DFT results

Within r2SCAN, Ca3 Ir1 Sn3 [#12] is found to have an energy of the cheapest swap of two unlike atoms of 1.53 eV.
Within HSE06, Ca1 I2 [#164] is found to have a computed band gap of 4.57 eV. Measurements on Ca1 I2 (P-3m1) find a band gap of 6.0 eV.
Within r2SCAN, As1 Gd1 Te1 [#62] is found to have a shear modulus of 45 GPa and a Young's modulus of 109 GPa.
Within r2SCAN, the Ga1 Ni6 Si1 (1 1 1) surface [#123] is found to have a surface energy of 2.21 J/m².
Ca25 Mg7 O32 [#69] was studied in r2SCAN0, where its density equals 3.44 g/cm³.
In1 Nb16 O80 V15 [#8] was studied in r2SCAN, where its formation energy equals -2.64 eV per atom.
Gd2Ru2In [Immm] was studied in r2SCAN, where its bulk modulus equals 103 GPa.
Within r2SCAN, the Si4 V3 Zr2 (0 1 0) surface [#62] is found to have a work function of 4.56 eV.
Within r2SCAN, the B1 K2 Na1 P2 (1 0 -1) surface [#12] is found to have an ionization energy of 2.89 eV.
In1 Mg16 O24 Sr7 [#42] was studied in PBE0, where its computed band gap equals 1.72 eV.
Within PBEsol, Cu5 Sb1 Y12 [#71] is found to have a shear modulus of 23 GPa and a Young's modulus of 61 GPa.
Se1 Sn2 Te2 [#166] was studied in optB86b-vdW, where its density equals 6.41 g/cm³, its energy above competing phases equals 36 meV/atom and its states at Fermi level equals 0.42 per eV per atom.
Within the study of doping limits (r2SCAN, against HSE06's band edges), ZnIn2GeN4 [Pmn21] is found to have a p-type doping limit above the valence-band top of 1.39 eV and a n-type doping limit below the conduction-band bottom of -1.20 eV.
the As1 Cu3 Se4 (1 0 0) surface [#215] (slab: large) was studied in RPBE, where its adsorption energy of Cl by RPBE equals 0.18 eV.
Within r2SCAN, interstitial F in Co6Al19 [C2/m] is found to have a binding energy of one added F atom of 3.00 eV, a volume that one added F atom takes up of 5.6 Å³ and a change of the cell's net moment with one F atom added of 0.00 μB.
wurtzite CdTe [#186] was studied in G₀W₀@r2SCAN, where its computed band gap by G0W0 equals 1.86 eV. When CdTe (P63mc) is measured, the band gap is 1.47 eV (film, UV-Vis absorption).